Computed values

In experiments on SiC (P3m1) at ambient pressure, the volume is 10.33 Å³/atom (diffraction). Within Tersoff (force field), silicon carbide in R3m, rhombohedral (external pressure of 6 GPa) (remark: doubtful: it relaxed to a cell whose proportions differ from the given one's by over 8%) is found to have a volume of 10.5 Å³/atom.
cubic Laves phase NbCo2 was studied in PBE, where its density of states within about 0.2 eV of the Fermi level equals 1.618 states/eV per atom, its spin polarisation near the Fermi level equals -6.80 % and its largest spin moment on one atom equals 0.243 μB.
Experiment gives MgS (Fm-3m) a volume of 17.61 Å³/atom (diffraction). magnesium sulfide in P63mc, hexagonal was studied in r²SCAN, where its volume equals 22.6 Å³/atom.
Within PET-OMat-S (machine-learned potential), LaNi2GaSi in I4mm, tetragonal is found to have an elastic constant C44 of 24.35 GPa.
Pb3ZrTi2O9 in P4mm, tetragonal was studied in PW91, where its hole mass (harmonic mean over directions) equals 0.494 m_e.
Measurements on InN (F-43m) find a highest zone-centre phonon of 457 cm⁻¹ (film, Raman scattering). rock-salt InN in Fm-3m (at 12 GPa) was studied in PBEsol (remark: without LO-TO splitting), where its top optical phonon equals 337 cm-1.
AlB3N4 in Pm, monoclinic (shear strain of +5.4% between the [100] and [010] directions) was studied in GFN1-xTB (tight binding) (remark: doubtful), where its hole mass (harmonic mean over directions) equals 1.306 m_e.
In experiments on unstrained CdTe (F-43m), the volume is 34.01 Å³/atom (diffraction). Within PBE+D3(BJ), zinc-blende cadmium telluride in F-43m, cubic (-1.2% (001) biaxial strain) is found to have a volume of 34.6 Å³/atom.
As measured, unstrained Al4C3 (R-3m) has a band gap of 3.0 eV (approximate value). Within r²SCAN, rhombohedral aluminum carbide (+1.5% (0001) biaxial strain) is found to have a computed band gap of 1.69 eV.
Within PET-OMAD-S (machine-learned potential), Ga3AlSb4 in P3m1 (+0.75% shear strain between [1-100] and [11-20]) is found to have an energy relative to the unstrained cell of 0.097 meV/atom and a shear stress of 0.168 GPa.
MgZnO2 in Pmc21, orthorhombic ([100] axis strained by +1.6%, remaining dimensions unchanged) was studied in PET-MAD-S 1.6 (machine-learned potential), where its energy relative to the unstrained cell equals 1.883 meV/atom and its uniaxial stress, positive in tension equals 3.166 GPa.
Within r²SCAN, TiTaGe2Si2 in F222 (-2.25% uniaxial strain along [100]) is found to have a longest distance from Si to its first shell of neighbours of 3.324 Å and a mean transverse strain of 0.377 %.